Calculated properties

r2SCAN meta-GGA gives tetragonal Fe3Rh4Ge (space group P4/mmm, no. 123) a density of 10.15 g/cm³, an energy above the lowest-energy combination of other phases of 20 meV atom⁻¹, an E_coh of 5.25 eV atom⁻¹ and a DOS(EF) of 0.37 per eV per atom. r²SCAN+rVV10 predicts that monoclinic LiGeSbSe3 (space group P2_1, no. 4) has a density of 5.20 g/cm³, an energy above the lowest-energy combination of other phases of 36 meV atom⁻¹ and an E_coh of 3.30 eV atom⁻¹. r²SCAN+rVV10 gives hexagonal PdSe (palladium(II) selenide) (space group P6_3/mmc, no. 194) a volume of 18.1 Å^3/atom. As measured, PdSe (P42/mbc) has a volume of 19.50 Å³/atom (153 K, diffraction). the study of doping limits (r²SCAN+rVV10, against HSE06's band edges) gives wurtzite-stannite copper cadmium germanium sulfide (space group Pmn2_1, no. 31) an n-type doping limit (E_CBM − EF) of 0.68 eV and a p-type pinning energy relative to the VBM of 0.13 eV. r²SCAN+rVV10 predicts that monoclinic Cs2BH4 (space group P2_1/m, no. 11) has a net magnetic moment μ of 0.00 μB per atom. r²SCANh predicts that tetragonal Ba16HfZr12Ti3O48 (space group I4mm, no. 107) has a computed fundamental gap including spin–orbit effects of 4.01 eV, a density of 6.34 g/cm³ and an energy above the lowest-energy combination of other phases of 7 meV atom⁻¹. r2SCAN meta-GGA predicts that the (01-18) surface of YHf3N4 (space group R-3m) has an electron work function of 1.86 eV. an optimally tuned hybrid (PBE-based) gives monoclinic Li5SbO5 (space group C2/m, no. 12) a tuned fraction of short-range exact exchange of 30.8 % and a position variance ⟨r²⟩ − ⟨r⟩² of the tuning Wannier function of 0.90 Å². r2SCAN meta-GGA gives monoclinic ordered Zr0.8Ti0.2N (space group C2/m, no. 12) a shear modulus of 157 GPa and a tensile modulus of 393 GPa. r2SCAN meta-GGA gives monoclinic Hf5TiC5 (space group C2/m, no. 12) a bulk modulus B of 217 GPa. the study of a defect (r²SCAN+rVV10, against HSE06's band edges) gives the H_i defect in anti-K2NiF4-type Ca4Bi2O a defect formation enthalpy at mid-gap EF under the growth conditions most favourable to the defect of 1.27 eV. r²SCAN+rVV10 gives NaScP2O7 (space group P21/c) a shear modulus of 34 GPa and a tensile modulus of 87 GPa. HSE06 hybrid DFT gives tetragonal K4TeO5 (space group I4, no. 79) a ΔHf of -1.44 eV atom⁻¹. r2SCAN meta-GGA predicts that the (201) surface of orthorhombic CaPdSb (space group Pnma, no. 62) has a γ_surf of 0.85 J m-2. HSE06 hybrid DFT predicts that triclinic Na3InO3 (space group P-1, no. 2) has a computed minimum vertical gap between the valence and conduction bands of 3.05 eV and a computed fundamental gap including spin–orbit effects of 3.05 eV. r²SCAN+rVV10 predicts that a neutral Bi vacancy in K2AuBi (space group Cmcm) has a net moment change per monovacancy (ΔM_vac) of 0.85 Bohr magnetons.